perovskite VYO3 [Pnma], substitutional P impurity at the O site (5-fold site), 1/24 substitution by r²SCAN => lattice constant a 5.698 Å, lattice constant b 7.624 Å, lattice constant c 5.317 Å, mean distance from the doped site to its 2 nearest neighbours 2.176 Å, change in volume per atom 2.888 %
MnBiS2Br [C2/m], neutral Mn vacancy (next to 4 Br and 2 S), 30-atom cell by r²SCAN (remark: not the ground state) => mean outward shift of the defect site's first shell of neighbours 0.069 Å, largest shift of a host atom 0.174 Å
AuIrLa3 [Cmcm], (100)-oriented surface, 8.3 Å thick film by r²SCAN => mean distance to the nearest neighbour 2.822 Å, distance between the film's outermost nuclei 6.212 Å, shortest distance between two atoms 2.720 Å
Mo3Ta3C4 [P4mm], (110)-oriented surface, 6.6 Å thick film by r²SCAN => mean distance to the nearest neighbour 2.092 Å, distance between the film's outermost nuclei 4.684 Å, shortest distance between two atoms 1.991 Å
CdHg2SeTe2 [Cmc21], (100) surface, 13.5 Å film by HISS+SOC => ionization energy 5.69 eV
Te2As2Se, substitutional Sc impurity at the Te site in a sheet, 1/24 substitution by HSE06 => net spin moment of the cell 1 μB, largest spin moment on one atom 0.198 μB
Ni4AgS8 [F-43m], (001) surface, 9.6 Å film by MS-B86bl (remark: doubtful: it includes the strain energy of another functional's geometry) => surface energy 0.20 J/m²
WZr2Si2 [P4/mbm], (100)-oriented surface, 6.7 Å thick film by r²SCAN+SOC => work function 3.87 eV
W2B [I4/mcm], substitutional Cr impurity at the W site, 1/16 substitution by HSE06 => density of states within about 0.4 eV of the Fermi level 0.399 states/eV per atom
Zn2Ni3Hf [P-3m1], (10-10)-oriented surface, 10.8 Å thick film by BLYP => work function 3.12 eV
BaSr4SnS6 [C2/m] by GGA-PBEsol => energy of mixing from Ba5SnS6 and Sr5SnS6 in the C2/m structure 6.744 meV/atom
β-Co, substitutional Pb, 1/27 substitution by GGA-PBEsol => lattice constant a 3.512 Å, mean distance from the doped site to its 12 nearest neighbours 2.588 Å, change in volume per atom 3.613 %
RuLi3O4 [P2/c], neutral vacant O site (next to 4 Li and 2 Ru), 32 atoms/cell by evGW@r²SCAN => calculated widest gap near the Fermi level 2.755 eV, calculated gap between filled and empty levels 2.755 eV
BiInO4 [P2/c], substitutional N impurity at the O site (next to 2 Bi and 1 In), 1/16 substitution by AM05 => net spin moment of the cell 1.074 μB, largest spin moment on one atom 0.625 μB
Pt2AgGa [Fmmm] by r²SCAN => lattice constant a 5.782 Å, lattice constant b 5.780 Å, lattice constant c 7.358 Å, density 15.33 g/cm³, mean distance to the nearest neighbour 2.750 Å, mean distance from Ag to its 12 nearest neighbours 2.797 Å
elpasolite CrNaRb2F6, (110)-oriented surface, 8.9 Å thick film by HSE06 => largest spin moment on one atom 2.579 μB
Bi2La8Sb3AsTe2 [P-1] by GGA-PBEsol => density of states within about 0.4 eV of the Fermi level 0.347 states/eV per atom, energy of mixing from La4BiAs2Te and La4BiSb2Te in the P-1 structure -0.659 meV/atom
BiSn2Ag [P21/m] by GGA-PBEsol => bulk modulus 63 GPa
chalcopyrite MgGeAs2, substitutional Ag impurity at the Mg site, 1/10 substitution by r²SCAN => lattice constant a 5.972 Å, lattice constant c 11.01 Å, mean distance from the doped site to its 4 nearest neighbours 2.573 Å, change in volume per atom -0.321 %
AuNiBi [F-43m], neutral Bi vacancy, 24-atom cell by PBEsol+DMFT => largest lasting moment of a d shell in the paramagnet 0.146 μB, largest instantaneous moment of a d shell 0.976 μB
AlRh2Sc3 [P4/mmm], (110)-oriented surface, 9.1 Å thick film by PET-OMAD-S (machine-learned potential) => surface energy 1.49 J/m²
orthorhombic RuB2 by GAM => calculated band gap 0.00 eV; vs experimental value: band gap = 0 eV (orthorhombic layered, puckered boron honeycomb, metallic, no gap)
In4Ba3Ge2 [C2/m], (010)-oriented surface, 9.5 Å thick film by GGA-PBEsol => mean distance to the nearest neighbour 2.948 Å, distance between the film's outermost nuclei 7.518 Å, shortest distance between two atoms 2.672 Å
Zn3Cd3TeS3Se2 [Cm] by HSE06 => calculated band gap 1.69 eV
Ga3RuZr2 [P63/mmc], neutral vacant Zr site, 36 atoms/cell by GGA-PBEsol => density of states within about 0.4 eV of the Fermi level 0.633 states/eV per atom
Mo2HfO8, neutral vacant O site (2-fold site) in a sheet, 33 atoms/cell by SCAN => ionization energy 6.76 eV
Pb3Sn2Se4Te [R3m], (11-20) surface, 8.6 Å film by r²SCAN => surface energy 0.22 J/m²
Al7P5As2 [Cm], substitutional Sn impurity at the Al site (site 6 of 7), 1/21 substitution by r²SCAN (remark: doubtful) => substitution energy 2.28 eV
WVNb2 [P4/mmm], substitutional Fe impurity at the vanadium site, 1/8 substitution by GGA-PBEsol (remark: not the ground state; doubtful) => substitution energy -0.27 eV
MnCoLa2O6 [R-3], substitutional Re impurity at the Mn site, 1/4 substitution by r²SCAN (remark: doubtful) => lattice constant a 5.542 Å, lattice constant c 13.34 Å, mean distance from the doped site to its 6 nearest neighbours 1.972 Å, change in volume per atom 1.974 %
ScYRb2S4, film, in (11-20) orientation,, thickness ≈ 8 Å by HSE12 => calculated band gap 3.65 eV
NiPdPtMo [P4mm], (110)-oriented surface, 3.8 Å thick film by HSE06 => calculated band gap 0.00 eV